First-principles data

indium sesquioxide (Pbcn, No. 60), +1.5% isotropic strain within the (010) plane | PBE0-1/3 | theoretical smallest direct gap 4.011 eV | energy relative to the unstrained cell 5.293 meV/atom | mean in-plane stress, positive in tension 4.568 GPa; vs experimental value: unstrained In2O3 (cubic bixbyite, Ia-3): band gap 2.9 eV
AlP (P42/mnm), +1% biaxial strain in the (100) plane | HSE06 | theoretical smallest direct gap 2.442 eV; vs experimental value: unstrained AlP (zincblende, F-43m): smallest direct gap 3.62 eV (298 K)